At the PET-OMat-S (machine-learned potential) level, NiPt2Pd (No. 47) (uniaxial strain ε = -1.2% along [010]) shows a volume of 14.4 A^3/atom.
At the DFT (PBE) level, SmFe2Sb2 (I4/mmm) shows a magnetization M of 2.22 μ_B/atom.
At the DFT (LDA) level, shandite-type Sn2Ni3S2 (No. 166) shows a volume of 15.4 A^3/atom. In the lab, it shows a volume of 16.25 Å³/atom (diffraction).
At the DFT (LDA) level, HfS2 (P21/c) shows a density ρ of 7.086 g/cm^3, an average nearest-neighbor distance of 2.492 Å, a unit cell dimension a of 5.924 Å, a unit-cell edge length b of 6.262 Å, a c-axis lattice parameter of 6.201 Å and an angle between the a and c axes of the conventional cell of 98.71 degrees. Experiment gives HfS2 (hexagonal, P-3m1) a density of 6.03 g/cm³ (theoretical density).
According to DFT (PBEsol), ordered MgS0.25Se0.75 (No. 6) (uniaxial strain ε = -3.6% along [001]) has a computed Eg^dir of 2.579 eV.
According to DFT (PBEsol), AgNi3N (No. 221) has a density ρ of 9.241 g/cm^3, an average nearest-neighbor distance of 2.041 Å, a unit cell dimension a of 3.769 Å and an average distance from the Ni site to its 2 nearest neighbors of 1.885 Å.
According to DFT (LDA), AlGaInAs3 (No. 156) has a volume of 24.0 A^3/atom.
At the revTPSS level, Ti5C2N3 (No. 139) (-1% equibiaxial strain in (110)) shows a DOS near EF (about ±0.2 eV) of 0.319 states/eV per atom.
According to DFT (r2SCAN), a nanosheet of H2FeO2 (isotropic in-plane strain of -0.5%) (remark: without LO-TO splitting) has a highest phonon wavenumber at q = 0 (without LO–TO splitting) of 3841 cm^-1.
At the CHGNet 0.3.0 (machine-learned potential) level, Ta2O5 (No. 65) (remark: without LO-TO splitting) shows a highest phonon wavenumber at q = 0 (without LO–TO splitting) of 793 cm^-1.
According to DFT (PBEsol), SiGeN2O (No. 4) (+1% equibiaxial strain in (100)) has a volume of 13.1 A^3/atom.
According to DFT (PBEsol), CuLa2O4 (No. 139) (lattice parameters set to Nd2CuO4 values) has an average nearest-neighbor distance of 2.149 Å and an average distance from the La site to its 4 nearest neighbors of 2.300 Å.
At the DFT (PBE) level, TaNbMo2P4 (Imm2) (+0.8% biaxial strain in the (100) plane) shows a DOS near EF (about ±0.2 eV) of 0.498 states/eV per atom, an energy relative to the unstrained structure of 2.283 meV/atom and a mean in-plane stress σ∥ (positive = tensile) of 3.167 GPa.
According to MACE-MPA-0 (machine-learned potential), NaKTaNbO6 (R3) (remark: without LO-TO splitting) has a highest phonon wavenumber at q = 0 (without LO–TO splitting) of 768 cm^-1.
At the MACE-MPA-0 (machine-learned potential) level, Co2EuAs2 (No. 139) (remark: doubtful: it relaxed to a cell whose proportions differ from the given one's by over 8%) shows a formation energy per atom of -0.66 eV per atom.
At the DFT (LDA) level, Cu2InSb (Pmma) shows a DOS near EF (about ±0.2 eV) of 0.328 states/eV per atom.